DFT results

CuPt-ordered GaInAs$_{2}$ was studied in DFT-PBE, where its volume per atom equals 26.7 Å³/atom. A free-standing 2D crystal of monoclinic Sn$_{2}$S$_{3}$Se in #8 (1-layer slab) was studied in r2SCAN+D3(BJ), where its cleavage energy E$_{cl}$ equals 0.28 J/m². tetragonal GaZnMgCuS$_{4}$ in #82 was studied in DFT-PBE, where its calculated band gap equals 1.31 eV. Within DFT-PBE, cubic TiZrBa$_{2}$O$_{6}$ in #225 is found to have a volume per atom of 14.1 Å³/atom. Neutral niobium on the zirconium site (Nb$_{Zr}$) (next to 6 N) in monoclinic Nb$_{3}$Zr$_{2}$CN$_{4}$ in #8 (supercell size: 30 atoms) was studied in DFT-PBEsol, where its average nearest-neighbor outward relaxation at the defect site equals 0.007 Å and its maximum host-atom displacement equals 0.114 Å. cubic SnMg$_{4}$SiO$_{8}$ in #216 was studied in r2SCAN+D3(BJ) (remark: doubtful: it includes the strain energy of another functional's geometry), where its enthalpy of formation equals -2.76 eV/atom. Within DFT-PBE, an aluminum-for-iron substitution (Al$_{Fe}$) in rhombohedral CoFeSi$_{4}$ in #166 (1 of 4 replaced) is found to have a density of states within about 0.4 eV of the Fermi energy of 0.432 states/eV per atom. Within rev-vdW-DF2, a free-standing 2D crystal of monoclinic H$_{4}$SnN$_{2}$F$_{2}$ in #12 (1-layer slab) is found to have a cleavage energy E$_{cl}$ of 0.46 J/m². Au substituting for Pt in Cs2PtC2 in P-3m1 (1 in 6) was studied in PET-OMat-S (machine-learned potential), where its energy of substitution equals 0.83 eV. A neutral silicon vacancy (V$_{Si}$) (site 3 of 5) in monoclinic Ti$_{8}$Si$_{7}$Ge in #10 (32-atom supercell, referenced to the pure elements) was studied in PET-OMAD-S (machine-learned potential) (remark: doubtful), where its defect formation energy equals 2.07 eV. Within DFT-PBE, the (001) surface plane of NaCl-type ScSe (film thickness 10.8 Å) is found to have a density of states within about 0.2 eV of the Fermi energy of 0.640 states/eV per atom. Sr substituting for Ba in Ba3N in P63/mcm (1 in 18) was studied in BLYP, where its energy of substitution equals -0.12 eV. Within DFT-PBEsol, Na2CeYSe4 in C2/m is found to have an enthalpy of formation of -1.63 eV/atom. monoclinic Bi$_{4}$Sb$_{4}$Te$_{11}$Se in #6 was studied in RPBE+D3 (remark: doubtful: it includes the strain energy of another functional's geometry), where its enthalpy of formation equals -0.19 eV/atom. Within DFT-PBEsol, the (100) surface of C54 TiSi2 in Fddd (6.0 Å film) is found to have a specific surface energy of 2.40 J/m². tetragonal GaInCdSe$_{4}$ in #82 was studied in PET-OMAD-S (machine-learned potential), where its isotropic shear modulus μ (Hill approximation) equals 17.69 GPa, its aggregate Young's modulus Y (VRH) equals 44.89 GPa, its c$_{11}$ equals 46.33 GPa, its c$_{12}$ equals 26.08 GPa, its c$_{13}$ equals 25.05 GPa and its c$_{33}$ equals 46.09 GPa. monoclinic Pb$_{3}$Sn$_{2}$Ge$_{5}$ in #5 was studied in DFT-PBEsol, where its volume per atom equals 30.4 Å³/atom. In experiments on BeBr2 (Ibam), a = 5.569, b = 10.405, c = 5.543 Å (diffraction, on the paper's own axes). Within r2SCAN+D3(BJ), SiS2-type BeBr$_{2}$ is found to have an a of 5.523 Å, a lattice constant b of 10.42 Å and a unit-cell parameter c of 5.521 Å. A free-standing 2D crystal of monoclinic YBr$_{3}$ in #12 (1-layer slab) was studied in PBE+D3(BJ), where its cleavage energy E$_{cl}$ equals 0.17 J/m². Within DFT (LDA), a free-standing 2D crystal of rhombohedral Sb$_{2}$Se$_{2}$Te in #160 (3L) (remark: doubtful) is found to have a conduction band minimum below the vacuum level of 4.58 eV. Within DFT-PBE, a neutral titanium vacancy (V$_{Ti}$) (3-fold site) in rhombohedral Ti$_{2}$NiMnO$_{6}$ in #146 (supercell size: 40 atoms) (remark: doubtful) is found to have a largest single-site spin moment (m$_{max}$) of 4.059 Bohr magnetons. RuRh3Al4 in Im-3m was studied in PET-MAD-S 1.6 (machine-learned potential), where its volume per atom equals 13.3 Å³/atom. A tantalum-for-zirconium substitution (Ta$_{Zr}$) in monoclinic Ti$_{2}$Zr$_{2}$HfN$_{5}$ in #12 (doped with 25% tantalum) was studied in SCAN, where its density of states within about 0.4 eV of the Fermi energy equals 0.392 states/eV per atom. Within DFT-PBEsol, monoclinic Ga$_{3}$In$_{2}$As$_{5}$ in #5 is found to have an isotropic shear modulus μ (Hill approximation) of 33.61 GPa, an aggregate Young's modulus Y (VRH) of 84.74 GPa, a ν (Hill average) of 0.261, an empirical Vickers hardness estimate of 5.076 GPa, a longitudinal sound speed in the polycrystalline material of 4.357 km/s and a polycrystalline shear wave velocity of 2.480 km/s. Neutral aluminum on the zinc site (Al$_{Zn}$) in Al$_{2}$ZnO$_{4}$ spinel (supercell size: 28 atoms) was studied in DFT-PBEsol, where its calculated max. energy gap near E$_{F}$ equals 4.244 eV and its calculated energy gap between occupied and unoccupied states equals 0.000 eV. A neutral indium vacancy (V$_{In}$) in cubic InAg$_{4}$Y in #216 (24-atom supercell, referenced to the pure elements) was studied in MACE-MPA-0 (machine-learned potential), where its defect formation energy equals 1.59 eV. thortveitite-type In$_{2}$Si$_{2}$O$_{7}$ was studied in DFT-PBE, where its calculated band gap equals 2.62 eV. Neutral platinum on the aluminum site (Pt$_{Al}$) (next to 6 Al, 3 Cu and 1 Pt) in trigonal Al$_{6}$CuPt$_{2}$ in #164 (36-atom supercell, referenced to the pure elements) was studied in optB88-vdW (remark: doubtful: it includes the strain energy of another functional's geometry), where its defect formation energy equals 0.06 eV. A free-standing 2D crystal of monoclinic SnTaSe$_{4}$ in #10 (2L) was studied in DFT (LDA), where its density of states within about 0.2 eV of the Fermi energy equals 0.414 states/eV per atom. Within DFT-r2SCAN, trigonal PtRb$_{2}$C$_{2}$ in #164 is found to have a calculated band gap of 1.21 eV. Within DFT-r2SCAN, triclinic SnSi$_{2}$GeO$_{8}$ in #1 is found to have a highest Gamma-point phonon wavenumber of the calculated cell of 1152 cm-1 and an alloy formation enthalpy from the C2 parent compounds SnSi$_{3}$O$_{8}$ and SnGe$_{3}$O$_{8}$ of 2.208 meV/atom. Within SevenNet-l3i5+D3(BJ) (machine-learned potential), trigonal Al$_{2}$Ga$_{5}$InSe$_{8}$ in #156 is found to have an isotropic shear modulus μ (Hill approximation) of 13.52 GPa, an aggregate Young's modulus Y (VRH) of 35.45 GPa, a c$_{11}$ of 77.34 GPa, a c$_{12}$ of 33.69 GPa, a c$_{13}$ of 11.91 GPa and a c$_{33}$ of 38.22 GPa.